According to DFT-PBE, Ni2Hg3P10 in R3m has a volume of 19.1 Å³/atom. According to DFT-r2SCAN, CaMgNH in I-4m2 has a volume of 13.3 Å³/atom. According to SevenNet-0 (machine-learned potential), Sn2GeSi in Pmm2 (-2.25% uniaxial strain along [100]) (remark: doubtful: it relaxed to a cell whose proportions differ from the given one's by over 8%) has a volume of 28.1 Å³/atom. At the CHGNet 0.3.0 (machine-learned potential) level, TiIrO4 in I-4m2 shows a volume of 12.0 Å³/atom. According to MEAM (force field), 24R-silicon carbide (+0.8% biaxial strain in the (10-10) plane) has a volume of 10.5 Å³/atom. Experiment gives unstrained SiC (24-layer polytype, R3m) a volume of 10.37 Å³/atom (diffraction). According to DFT-PBEsol, ilmenite sodium antimonate has a volume of 13.2 Å³/atom. Experiment gives it a volume of 12.92 Å³/atom (diffraction). At the PET-OMAD-S (machine-learned potential) level, Ti2NbMoSi4 in Pmm2 shows a volume of 14.7 Å³/atom. At the DFT-PBE level, Li4InVO6 in Cm shows a volume of 12.1 Å³/atom. At the SevenNet-0 (machine-learned potential) level, AgCuPdSn in Pm (+2.4% biaxial strain in the (100) plane) shows a volume of 17.0 Å³/atom. At the PET-MAD-S 1.6 (machine-learned potential) level, La2Pd3IrSi4 in P4mm shows a volume of 18.2 Å³/atom. According to rev-vdW-DF2, Pb3SnO4 in Pm has a volume of 19.2 Å³/atom. According to DFT-PBEsol, Cr2WVN4 in P3m1 has a volume of 8.6 Å³/atom. At the SevenNet-0 (machine-learned potential) level, PtPd5Si3 in Amm2 shows a volume of 14.7 Å³/atom. According to SevenNet-l3i5 (machine-learned potential), BiInGa2O6 in P-3m1 has a volume of 12.9 Å³/atom. At the Stillinger-Weber (force field) level, ZnCd3S4 in Cm (P1 order with 46% unlike pairs) shows a volume of 23.5 Å³/atom. According to WC, In4GaP3Sb2 in R3m has a volume of 28.4 Å³/atom. At the PW91 level, NbRu2Ir in Fm-3m shows a volume of 15.2 Å³/atom. At the MACE-MPA-0 (machine-learned potential) level, TiSiO4 (titanium orthosilicate) in P2_1 shows a volume of 18.0 Å³/atom. At the DFT (LDA) level, CrMn2GaN in P4/mmm (P4/mmm order with 67% unlike pairs) shows a volume of 10.2 Å³/atom. At the DFT-PBEsol level, VW3 in Cmmm (+2.4% biaxial strain in the (010) plane) shows a volume of 15.4 Å³/atom. At the PET-OMAD-S (machine-learned potential) level, MgZn5O6 in P3m1 shows a volume of 11.8 Å³/atom. According to MS2, TiIrCo2 in P4/mmm has a volume of 12.2 Å³/atom. According to DFT-PBEsol, In5Sc3N8 in Cmm2 has a volume of 15.0 Å³/atom. According to AM05, ScAuSi in P-6m2 has a volume of 17.2 Å³/atom. Experiment gives it a volume of 17.42 Å³/atom (diffraction).